Calculated properties

Task: estimate the DFT (r2SCAN) result for tantalum lead selenide (TaPbSe2) [No. 187].
Answer: lattice constant a 3.472 Å, lattice constant c 9.446 Å, density 9.196 g/cm³, mean distance to the nearest neighbour 2.715 Å and mean distance from Pb to its 2 nearest neighbours 3.076 Å
In experiments on it, a = 3.45, c = 9.35 Å (alpha phase, hexagonal, X-ray diffraction).